Al₆Ag₄Sr [P6̄m2] | r2SCAN | volume: 19 Å³/atom
ZrBa₄As₄ [P4₂/nmc] | r²SCAN+rVV10 | volume: 35 Å³/atom
RhKCsCl₆ [P312] | r²SCAN+rVV10 | volume: 34 Å³/atom
rock-salt RbH [Fm-3m] | r²SCAN+rVV10 | volume: 26 Å³/atom [experimental value: volume = 27.35 Å³/atom (298 K, diffraction)]
Cs₃PuO₄(OH)₂·3H₂O [C2/c] | r2SCAN | volume: 14 Å³/atom [experimental value: volume = 13.76 Å³/atom (293 K, diffraction)]
HfCu₂Rb₂Se₄ [C2/m] | r²SCAN+rVV10 | volume: 24 Å³/atom
CuCaTeO₅ [C2/c] | r2SCAN | volume: 12 Å³/atom
ordered Rb₀.₅Li₀.₅PuBr₄ [P2/m] | r²SCAN+rVV10 | volume: 35 Å³/atom
Ti₁₂Bi₁₅SrO₄₈ [P1] | r2SCAN | volume: 13 Å³/atom
CuAgPO₄ [Pbca] | r²SCAN+U | volume: 12 Å³/atom [experimental value: volume = 12.03 Å³/atom (diffraction)]
Sr₃O₆As [Cmc2₁] | r2SCAN | volume: 17 Å³/atom
C₁₄H₁₈O₂ [P1̄] | r²SCAN+rVV10 | volume: 8 Å³/atom
CsSbBrF₃ [P1̄] | r2SCAN | volume: 25 Å³/atom
InSc₂Na₃Se₆ [C2/m] | r2SCAN | volume: 23 Å³/atom
IrAg₂KF₈ [P2/m] | r2SCAN | volume: 15 Å³/atom
Y2CTe [R-3m] | r2SCAN | volume: 22 Å³/atom
ZrInTe [P4/nmm] | r2SCAN | volume: 24 Å³/atom
K2TcF6 [P-3m1] | r2SCAN | volume: 15 Å³/atom [experimental value: volume = 14.91 Å³/atom (213 K, diffraction)]
Mg11In13 [Cmmm] | r2SCAN | volume: 23 Å³/atom
Ag₂Mg₅La₃ [P4/mbm] | r2SCAN | volume: 27 Å³/atom
NbVIr2 [P4/mmm] | r2SCAN | volume: 15 Å³/atom
GaAuV₆ [C2/m] | r2SCAN | volume: 14 Å³/atom
CuSr₄ [Pm3̄m] | r2SCAN | volume: 47 Å³/atom
Al₇Ga₁₂Zn [R3̄] | r2SCAN | volume: 18 Å³/atom